When Sc4Hf3O12 (P-1) is calculated with r²SCAN, the shear modulus is 81 GPa and the Young's modulus is 214 GPa.
When KPdP (P21/c) is calculated with r²SCAN, the shear modulus is 14 GPa and the Young's modulus is 35 GPa.
When Na$_5$Tm$_4$Si$_4$O$_{16}$F (I$\bar{4}$) is calculated with r²SCAN+rVV10, the shear modulus is 61 GPa and the Young's modulus is 158 GPa.
When Nd2RhCu (P21/m) is calculated with r²SCAN, the shear modulus is 22 GPa and the Young's modulus is 59 GPa.
When GaAlTe$_3$ (Cc) is calculated with r²SCAN, the shear modulus is 18 GPa and the Young's modulus is 44 GPa.
When Co9Ge4B2 (I-42m) is calculated with r²SCAN, the shear modulus is 94 GPa and the Young's modulus is 245 GPa.
When Ag$_2$SnTeSe$_2$ (Cmc2$_1$) is calculated with r²SCAN+rVV10, the shear modulus is 11 GPa and the Young's modulus is 30 GPa.
We ran r²SCAN+rVV10 on NaAgO (I4/mmm) and found that its shear modulus is 21 GPa and its Young's modulus is 55 GPa.
When CaFe2O4-type SrY$_2$O$_4$ is calculated with r²SCAN, the shear modulus is 68 GPa and the Young's modulus is 173 GPa. As measured, SrY2O4 (Pnma) has a shear modulus of 64 GPa (polycrystal, 99% dense, ultrasonic pulse-echo) and a Young's modulus of 162 GPa (polycrystal, 99% dense, ultrasonic pulse-echo).
We ran r²SCAN on CuBeGaSe$_3$ (Cc) and found that its shear modulus is 38 GPa and its Young's modulus is 97 GPa.
When K$_3$GdI$_6$ (P2$_1$/c) is calculated with r²SCAN+rVV10, the shear modulus is 5 GPa and the Young's modulus is 13 GPa.
We ran r²SCAN+rVV10 on Ca2La2MgTi3O12 (P-1) and found that its shear modulus is 100 GPa and its Young's modulus is 253 GPa.
When Cu2ZnSiTe3S (P1) is calculated with r²SCAN+rVV10, the shear modulus is 30 GPa and the Young's modulus is 78 GPa.
We ran r²SCAN+rVV10 on Hf$_3$PSe$_3$ (Pm$\bar{3}$m) and found that its shear modulus is 69 GPa and its Young's modulus is 173 GPa.
We ran r²SCAN+rVV10 on AgIn$_2$PS$_2$ (I$\bar{4}$m2) and found that its shear modulus is 18 GPa and its Young's modulus is 50 GPa.
We ran r²SCAN on YTa$_2$Ga$_4$ (I4/mmm) and found that its shear modulus is 79 GPa and its Young's modulus is 199 GPa.
We ran r²SCAN+rVV10 on Ac$_3$SnSe$_2$ (P$\bar{3}$m1) and found that its shear modulus is 30 GPa and its Young's modulus is 75 GPa.
When wadsleyite (Mg2SiO4) (Imma) is calculated with r²SCAN, the shear modulus is 115 GPa and the Young's modulus is 283 GPa. When it is measured, the shear modulus is 114 GPa (β, 300 K). When Mg2SiO4 (orthorhombic, Pnma) is measured, the Young's modulus is 201 GPa (polycrystal, 293 K, isotropic average from single-crystal data).
When TbAg3Te3 (R-3, no. 148) is calculated with r²SCAN+rVV10, the shear modulus is 17 GPa and the Young's modulus is 46 GPa.
When TaW (Imma) is calculated with r²SCAN, the shear modulus is 91 GPa and the Young's modulus is 244 GPa.
We ran r²SCAN+rVV10 on CaSn$_4$Te$_5$ (I4/mmm) and found that its shear modulus is 28 GPa and its Young's modulus is 70 GPa.
We ran r²SCAN+rVV10 on LiGeSbSe3 (P3m1) and found that its shear modulus is 25 GPa and its Young's modulus is 64 GPa.
When SrGe2 (Pnma) is calculated with r²SCAN, the shear modulus is 22 GPa and the Young's modulus is 55 GPa.
We ran r²SCAN on Cs$_3$Au$_4$ (Immm) and found that its shear modulus is 7 GPa and its Young's modulus is 20 GPa.
When TlTeI3 (P21/c) is calculated with r²SCAN+rVV10, the shear modulus is 6 GPa and the Young's modulus is 15 GPa.
We ran r²SCAN on Sn$_3$O$_4$ (P4$_2$/mbc) and found that its shear modulus is 20 GPa and its Young's modulus is 55 GPa.
When Sc$_2$Cu$_2$P$_3$ (C2/m) is calculated with r²SCAN, the shear modulus is 64 GPa and the Young's modulus is 160 GPa.
When Nb3Te (Pm-3n) is calculated with r²SCAN, the shear modulus is 93 GPa and the Young's modulus is 237 GPa.
When Hf$_2$NbIn (P4/mmm) is calculated with r²SCAN+rVV10, the shear modulus is 51 GPa and the Young's modulus is 133 GPa.
We ran r²SCAN+rVV10 on La$_3$ZnSi$_2$ (Cmcm) and found that its shear modulus is 37 GPa and its Young's modulus is 92 GPa.
When pseudobrookite-type FeTi$_2$O$_5$ is calculated with r²SCAN+U, the shear modulus is 66 GPa and the Young's modulus is 177 GPa.
We ran r²SCAN+rVV10 on MgMnTe$_2$ (P$\bar{4}$m2) and found that its shear modulus is 12 GPa and its Young's modulus is 34 GPa.